C15H19IN2O4S2 (P1): calculated and measured properties

### Volume
| source | value | notes |
|---|---|---|
| expt. | 10.76 Å³/atom | 193 K, diffraction |
| r2SCAN+rVV10 | 10.31 Å³/atom | calculated |